DFT results

Calculations on K2Sn2TeSe5 [P1] with MACE-MPA-0 (machine-learned potential) (remark: without LO-TO splitting) yield a maximum zone-center phonon frequency (no LO-TO splitting) of 226 cm⁻¹.
With hybrid DFT (HSE06), we obtain for Ga3Ru2La [P6/mmm] (remark: without LO-TO splitting) a maximum zone-center phonon frequency (no LO-TO splitting) of 262 cm⁻¹.
In experiments on BiBaSe3 (orthorhombic BiBaSe3 type, P212121), the band gap is 0.9 eV (powder, 300 K, diffuse reflectance). Calculations on BiBaSe3 [Imma] with hybrid DFT (HSE06) yield a calculated bandgap of 0.0 eV.
With GAM, we obtain for Mg2SrBa2P4 [C2/m] a reciprocal of the direction-averaged inverse hole effective mass of 0.421 m0.
With DFT (r2SCAN), we obtain for In2SrP2 [R-3m] a calculated bandgap of 0.6 eV.
With DFT (PBEsol), we obtain for CuAg3La2 [Cm] a minimum optical phonon frequency ω_min at the Γ point (imaginary modes negative) of 53.41 cm⁻¹, a dimensionless electron–phonon coupling λel-ph of 0.532 and an electronic mean free path at T = 300 K of 3.860 nm.
Measurements on unstrained MoS2 (R3m) find a volume of 17.61 Å³/atom (diffraction). With r2SCAN+D3(BJ), we obtain for 3R-MoS2 [R3m] (+1% uniaxial strain along [0001]) a volume of 18 A^3/atom.
Experiment gives Ca2P2O7 (β, P41) a formation enthalpy of -798 kcal/mol, or -3.146 eV/atom (298 K). With r2SCAN+D3(BJ), we obtain for Ca2P2O7 [C2/m] an E_form of -3.0 eV/atom.
Calculations on SnZn2SiN4 [I-4] with DFT (PBEsol) yield a reciprocal of the direction-averaged inverse hole effective mass of 1.158 m0, a polycrystalline shear modulus in the Voigt-Reuss-Hill approximation of 87.38 GPa, a Young's modulus E in the Hill approximation of 224.9 GPa, an elastic stiffness constant C11 of 244.6 GPa and an elastic stiffness constant C12 of 134.9 GPa.
With DFT (r2SCAN), we obtain for AuSrSi [P6_3/mmc] an average DOS within approximately ±0.2 eV of the Fermi level of 0.630 states/eV per atom.
Calculations on AuPtRhTi [Pmmm] with hybrid DFT (HSE06) yield a calculated bandgap of 0.0 eV.
Calculations on SrPb2S3 [Immm] with DFT (PBEsol) yield an E_form of -1.1 eV/atom.
With DFT (r2SCAN), we obtain for AlGaB2P4 [Amm2] (remark: without LO-TO splitting) a maximum zone-center phonon frequency (no LO-TO splitting) of 677 cm⁻¹.
Calculations on PdNb [P4/nmm] with DFT (r2SCAN) yield a density of 10.00 g/cm3, a ⟨dNN⟩ of 2.704 Å, a cell parameter a of 3.311 Å, a lattice parameter c of 6.038 Å and a mean bond length between the Nb site and its 14 nearest neighbours of 2.985 Å.
Calculations on Pt2Mo-type Ni2V (+3% uniaxial strain along [001]) with PET-OMAD-S (machine-learned potential) (remark: without LO-TO splitting) yield a maximum zone-center phonon frequency (no LO-TO splitting) of 274 cm⁻¹.
Calculations on Be2MgS3 [Cc] with DFT (PBEsol) yield a volume of 17 A^3/atom.
In experiments on VCl3 (R-3), the density is 2.82 g/cm³ (293 K, pyknometry). With DFT (r2SCAN), we obtain for VCl3 [R-3c] a cell parameter a of 6.032 Å, a lattice parameter c of 16.21 Å, a density of 3.068 g/cm3, a ⟨dNN⟩ of 2.389 Å and an average distance from V to its 6 nearest neighbors of 2.389 Å.
With DFT (r2SCAN), we obtain for SnSi3 [R3m] (remark: without LO-TO splitting) a maximum zone-center phonon frequency (no LO-TO splitting) of 473 cm⁻¹.
With DSH, we obtain for SnAg2MgS4 [P-42m] (-3% biaxial strain in the (001) plane) a calculated min. direct gap of 2.266 eV.
Calculations on SrNi2F6 [P-31m] with r2SCAN+rVV10 yield a magnetization M of 0.4 μB per atom.
Calculations on TaTi3C [Pm-3m] with hybrid DFT (HSE06) yield an average DOS within approximately ±0.2 eV of the Fermi level of 0.852 states/eV per atom.
With PET-OMat-S (machine-learned potential), we obtain for AlNaCs2Br6 [Fm-3m] (remark: without LO-TO splitting) a maximum zone-center phonon frequency (no LO-TO splitting) of 266 cm⁻¹.
Calculations on Ba2Y2O5 [C2/m] (-4.5% uniaxial strain along [100]) with MACE-MPA-0 (machine-learned potential) yield an E_strained − E_unstrained of 12.29 meV atom⁻¹ and a longitudinal stress in uniaxial tension (+) or compression (−) of -4.875 GPa.
With DFT (r2SCAN), we obtain for MgB2GeO6 [R-3] a calculated bandgap of 5.4 eV.
Calculations on Zn3Cd2S4Se [I-4m2] with hybrid DFT (HSE06) yield a bulk modulus B of 66 GPa.
With DFT (r2SCAN), we obtain for Cu2ScLaO2Te2 [P4mm] a volume of 19 A^3/atom.
Calculations on zinc-blende MgSe [F-43m] (-2.25% biaxial strain in the (110) plane) with WC yield a volume of 26 A^3/atom.
With mBEEF, we obtain for 1T-HfS2 [P-3m1] (+1.5% biaxial strain in the (0001) plane) a calculated min. direct gap of 2.186 eV.
Calculations on SiBiSe3 [P-31m] with vdW-DF3-opt2 (remark: doubtful: it includes the strain energy of another functional's geometry) yield an E_form of -0.4 eV/atom.
Calculations on Cd4MnSeTe4 [R3m] with hybrid DFT (HSE06) (remark: not the ground state) yield a volume of 34 A^3/atom.
Calculations on PtTi4 [R-3m] with DFT (PBEsol) yield a ρλ along the c-axis of 10.90 10⁻¹⁶ Ω m², a Poisson's ratio (Voigt–Reuss–Hill average) of 0.317, a polycrystalline P-wave velocity of 5.346 km/s, a transverse acoustic velocity vT in polycrystalline form of 2.770 km/s and a θD from elastic constants of 369.4 K.
Calculations on Ba8Zn3Cd [C2/m] with DFT (PBEsol) yield an average DOS within approximately ±0.4 eV of the Fermi level of 1.002 states/eV per atom, a polycrystalline shear modulus in the Voigt-Reuss-Hill approximation of 10.69 GPa, a Young's modulus E in the Hill approximation of 26.24 GPa, a frequency of the highest optical mode at Γ in the computed cell of 103.0 cm⁻¹, an alloy formation enthalpy from the I4/mmm parent compounds Ba2Zn and Ba2Cd of 3.045 meV atom⁻¹ and a Poisson's ratio (Voigt–Reuss–Hill average) of 0.228.